Calculated properties

1. WMoS₄ (space group P-6m2): PBE+D3(BJ) electron effective mass 0.55 m_e
2. NaMgVO4 (space group Cmcm), +1% uniaxial strain along [001]: PET-OMAD-S (machine-learned potential) volume 12 Å³/atom
3. LuGa3 (space group Pm-3m): MACE-MPA-0 (machine-learned potential) shear modulus (Hill average) 44.04 GPa, Young's modulus (Hill average) 109.6 GPa, elastic constant C11 119.4 GPa, elastic constant C12 47.53 GPa, elastic constant C44 50.47 GPa, Poisson's ratio (Hill average) 0.244
4. LiBi6Se8 (space group R-3): GGA-PBEsol density 7.719 g/cm³, mean distance to the nearest neighbour 2.845 Å, lattice constant a 8.890 Å, lattice constant c 17.84 Å, mean distance from the Bi site to its 9 nearest neighbours 3.202 Å
5. Mg₂CdZn₃O₆ (space group P3m1): HSE06@PBE theoretical smallest direct gap 1.849 eV
6. ZrWMo₄N₆ (space group P3m1), -1.2% uniaxial strain along [1-100]: GGA-PBEsol volume 10 Å³/atom
7. Cd₂SeTe (space group P-6m2): GGA-PBEsol density of states within about 0.2 eV of the Fermi level 0.156 states/eV per atom, mean Fermi velocity 3.839 10⁵ m/s
8. Ti₂BSn (space group P6₃/mmc): GGA-PBE (remark: doubtful: it includes the strain energy of another functional's geometry) formation energy -0.5 eV/atom
9. SnGe₅N₈ (space group R-3m): MACE-MPA-0 (machine-learned potential) shear modulus (Hill average) 128.3 GPa, Young's modulus (Hill average) 315.1 GPa, elastic constant C11 388.8 GPa, elastic constant C12 117.8 GPa, elastic constant C13 84.16 GPa, elastic constant C33 388.4 GPa
10. hexagonal MnFeP (space group P-62m): r2SCAN meta-GGA density of states within about 0.2 eV of the Fermi level 0.300 states/eV per atom, spin polarisation near the Fermi level 17.44 %, largest spin moment on one atom 3.230 μB [observed: MnFeP (Pnma): ordered moment 2.6 μB (for Mn)]
11. Cs₂PbSnI₆ (space group P4/m): PET-OMat-S (machine-learned potential) volume 50 Å³/atom
12. Zr₂SnHfO₈ (space group I-42m): HSE06 hybrid DFT theoretical smallest direct gap 5.354 eV
13. BaZnO₂ (space group P3₁21), +1.5% biaxial strain in the (0001) plane: PBE+D3(BJ) theoretical band gap 2.3 eV
14. Zr2CoRuNi2Si4 (space group C222): PET-OMat-S (machine-learned potential) bulk modulus 172 GPa
15. AsF5 (space group I4/m), at 0.5 GPa: PBE+D3(BJ) change in volume -3.827 %
16. Mg₁₇Gd₆Sn₆C (space group Fm-3m): PBE+U lattice constant a 14.20 Å